- ordered CdS0.5Se0.5 (space group #115), (001) plane strained biaxially by +1.5%: r2SCAN meta-GGA calculated smallest valence-to-conduction band gap at the same k-point 1.206 eV
- Hf3Ta2S6Se4 (space group #156): DFT-LDA electronic DOS in a window of about ±0.4 eV centered on the Fermi energy 0.311 states/eV per atom
- ordered Sn0.5Si0.5O2 (space group #65), with the lattice vectors of GeSiO4: vdW-DF-cx effective mass of electrons 0.37 m_0
- face-centered cubic Pd: r2SCAN meta-GGA average volume per atom 15.0 Å³/atom [measured: volume 14.75 Å³/atom (diffraction)]
- ordered HfS1.25Te0.75 (space group #6), +3% strain applied along the [010] axis: rev-vdW-DF2 electronic DOS in a window of about ±0.4 eV centered on the Fermi energy 0.109 states/eV per atom
- Al6S7 (space group #11), P = 6 GPa: GGA-PBEsol electronic DOS in a window of about ±0.4 eV centered on the Fermi energy 0.116 states/eV per atom
- MoNi (space group #123), (001) plane strained biaxially by +1.6%: DFT-LDA average volume per atom 12.6 Å³/atom
- K3Cl2I (space group #187): GGA-PBE mass density 2.360 g/cm3, mean distance to the closest neighbouring atom 3.293 angstrom, a-axis length 4.557 angstrom, c-axis length 12.33 angstrom, average distance from the K site to its first coordination shell 3.393 angstrom
- Nb2VN3 (space group P-6m2), at 8 GPa: DFT-LDA average volume per atom 9.6 Å³/atom
- ordered NiSi0.75Ge0.25 (space group #6): PET-OMat-S (machine-learned potential) incompressibility 156 GPa
- WNbGe2Si2 (space group #38): GGA-PBE enthalpy of formation -0.24 eV atom⁻¹
- NiPd (space group #221), P = 1.5 GPa: GGA-PBEsol average electron speed at the Fermi level 2.921 10⁵ m/s, spin polarization near the Fermi level -44.57 %, second-order elastic constant C11 178.7 GPa, second-order elastic constant C12 205.6 GPa, second-order elastic constant C44 136.3 GPa, highest spin moment of any atom 0.677 μ_B
- GeSc2Se2Te2 (space group #160): DFT-LDA (remark: doubtful) electronic DOS in a window of about ±0.2 eV centered on the Fermi energy 0.188 states/eV per atom
- Hf2W5N7 (space group #12): GGA-PBE mean distance between the tungsten site and the 6 closest atoms 2.224 angstrom
- ordered HgS0.4Se0.4Te0.2 (space group #44): DFT-LDA enthalpy of formation -0.20 eV atom⁻¹
- AgIn2Ge2 (space group #141): WC average volume per atom 22.8 Å³/atom
- delta-AuSn (space group P63/mmc), -1% uniaxial strain along [11-20]: GGA-PBEsol electronic DOS in a window of about ±0.2 eV centered on the Fermi energy 0.321 states/eV per atom, average electron speed at the Fermi level 11.41 10⁵ m/s, strain energy 0.037 meV per atom, uniaxial normal stress (compression negative) -0.207 GPa
- GaAl2As3 (space group #119): MACE-MPA-0 (machine-learned potential) average volume per atom 23.5 Å³/atom
- TiSiO4 (space group Cmmm): rSCAN calculated smallest valence-to-conduction band gap at the same k-point 1.480 eV
- VWO5 (space group I4mm): GGA-PBEsol (remark: doubtful: it includes the strain energy of another functional's geometry) enthalpy of formation -2.14 eV atom⁻¹
- CuGaO2 (space group #160), P = 1.5 GPa: CHGNet 0.3.0 (machine-learned potential) average volume per atom 12.4 Å³/atom [measured: CuGaO2 (R-3m) at ambient pressure: volume 11.32 Å³/atom (diffraction)]
- NbWMo (space group #42), under biaxial strain of +3.6% in the (001) plane, other dimensions fixed: optB88-vdW electronic DOS in a window of about ±0.2 eV centered on the Fermi energy 0.527 states/eV per atom, average electron speed at the Fermi level 7.491 10⁵ m/s
- AlCu (space group P-6m2), +1% uniaxial strain along [1-100]: GGA-PBEsol average volume per atom 13.4 Å³/atom [measured: unstrained AlCu (C2/m): volume 14.03 Å³/atom (diffraction)]
- Ir2Cu3Al3 (space group C2/m): WC (remark: doubtful: it includes the strain energy of another functional's geometry) enthalpy of formation -0.41 eV atom⁻¹